First-principles data

| crystal | space group | functional | volume [Å³/atom] | lab value |
|---|---|---|---|---|
| Tl2Hg3Te4 | C2/c | r²SCAN+rVV10 | 32 | volume 31.42 Å³/atom (293 K, diffraction) |
| Ba2Cu2ZrSe5 | C2/m | r²SCAN | 25 | - |
| LaCrTeO6 | P-31c | r²SCAN+U | 13 | - |
| Sc3CuAl3Si2 | P-62m | r²SCAN | 17 | - |
| rocksalt CaPo | - | r²SCAN+rVV10 | 34 | - |
| HfS2 | Fd-3m | r²SCAN | 23 | - |
| Cu3Au-type ScPt3 | - | PBEsol | 15 | volume 15.45 Å³/atom (diffraction) |
| Tl2SrTe2 | R-3m | r²SCAN+rVV10 | 36 | - |
| BaAgPb4 | Cmcm | r²SCAN | 31 | - |
| AgBSe2 | I-42d | r²SCAN | 19 | - |
| YZn5 | P6/mmm | r²SCAN | 17 | volume 17.00 Å³/atom (diffraction) |
| SrAg2Se2 | P-3m1 | r²SCAN+rVV10 | 24 | - |